Simulation summary

Compound & Symmetry & Case & observed & Method & Remark & Result \\
\hline
Ti2NbMoSi8 & Pmm2 & - & - & PET-OMat-S (machine-learned potential) & - & ΔHf -0.42 eV/atom \\
FeRu3Zn2Ge2 & I4mm, No. 107 & - & - & DFT (PBE) & - & cell volume per atom 13.7 Å³ per atom \\
CaAl2HfO6 & Imm2, No. 44 & keeping the SrAl2HfO6 lattice & - & HSE06@PBE & - & calculated band-gap energy 5.95 eV \\
ZnPtF6 & R-3, No. 148 & -0.5% uniaxial deformation along [11-20] & unstrained ZnPtF6 (R-3): volume = 12.37 Å³/atom (diffraction) & DFT (PBEsol) & - & cell volume per atom 12.3 Å³ per atom \\
In2AlP2As & Imm2, No. 44 & keeping the In2GaP2As lattice & - & WC & - & calculated lowest direct bandgap 0.918 eV \\
ordered In0.5Al0.5Sb & P3m1, No. 156 & (0001)-plane biaxial strain: +0.5% & - & DFT (PBEsol) & - & lowest Γ-point phonon frequency excluding acoustic modes (imaginary reported as negative) 35.97 cm^-1 \\
zinc-blende AlAs & F-43m & +2.4% uniaxial strain along [001] & unstrained AlAs (F-43m): band gap = 2.16 eV & PBE0@PBE & - & calculated band-gap energy 2.69 eV \\
LiGaC & P63/mmc & - & - & MS2 & - & Debye temperature from elastic constants 471.1 K \\
ordered In0.5Ga0.5S0.25Se0.75 & P3m1, No. 156 & (0001)-plane biaxial strain: -0.5% & - & r2SCAN+D3(BJ) & - & calculated band-gap energy 0.94 eV \\
AlB2N3 & Amm2, No. 38 & - & - & PBE+D3(BJ) & - & lattice parameter a 6.701 Å; cell parameter along the b axis 2.698 Å; unit-cell edge length c 14.44 Å; calculated density 2.305 g/cm3; average nearest-neighbor distance ⟨dNN⟩ 1.546 Å \\
GeZnO2 & P3m1, No. 156 & - & - & MACE-MPA-0 (machine-learned potential) & - & lowest Γ-point phonon frequency excluding acoustic modes (imaginary reported as negative) -33.03 cm^-1 \\
SnGeSiO6 & P2, No. 3 & - & - & rigid-ion Morse (force field) & without LO-TO splitting & maximum zone-center phonon frequency (no LO-TO splitting) 1050 cm^-1 \\
BaSr2Mn2O7 & I4/mmm & - & - & DFT (r2SCAN) & - & total magnetic moment per atom 0.51 Bohr magnetons per atom \\
AlF3 & Pm-3m, No. 221 & +3% uniaxial deformation along [001] & unstrained AlF3 (R-3c): band gap = 11.0 eV (approximate value) & DFT (PBE) & - & calculated band-gap energy 7.25 eV \\
ordered Ga0.5Al1.5BP3 & P31m, No. 157 & - & - & PET-OMat-S (machine-learned potential) & - & stiffness matrix element C44 51.65 GPa; Poisson's ratio from the Hill-averaged bulk and shear moduli 0.235; Vickers hardness (empirical model) 9.362 GPa; aggregate compressional wave velocity VP 7.957 km/s; transverse sound velocity vt of the polycrystalline aggregate 4.682 km/s; Debye temperature from elastic constants 594.8 K \\
GaP & R-3m & +0.75% biaxial strain in the (0001) plane & - & DFT (PBEsol) & - & E(ε) − E(0) 1.179 meV atom⁻¹; ⟨σ∥⟩ (tension positive) 1.368 GPa \\
MoS2 & - & 2D form, +3% uniaxial strain along the shortest lattice vector, other dimensions fixed & - & DFT (PBE) & - & ionisation energy 5.85 eV \\
SnSi7 & P-43m & - & - & DFT (r2SCAN) & - & lowest Γ-point phonon frequency excluding acoustic modes (imaginary reported as negative) 106.1 cm^-1 \\
MnHgSe2 & R3m, No. 160 & - & - & DFT (PBEsol) & not the ground state & calculated band-gap energy 0.00 eV \\
Re3Mn3Pt2 & P-6m2, No. 187 & - & - & DFT-LDA & - & cell volume per atom 13.0 Å³ per atom \\
Sr2HfTaO6 & I4/m, No. 87 & - & - & DFT-LDA & doubtful: it includes the strain energy of another functional's geometry & ΔHf -3.53 eV/atom \\
ScAg2 & I4/mmm & - & - & PET-OMAD-S (machine-learned potential) & - & ΔHf -0.33 eV/atom \\
InB3N3As & P3m1, No. 156 & - & - & PBE+D3(BJ) & - & DOS within ~0.2 eV of EF 0.146 states/eV per atom \\
ordered Ge2.5Si0.5N4 & I-4, No. 82 & - & - & DFT-LDA & - & me* 0.28 m₀ \\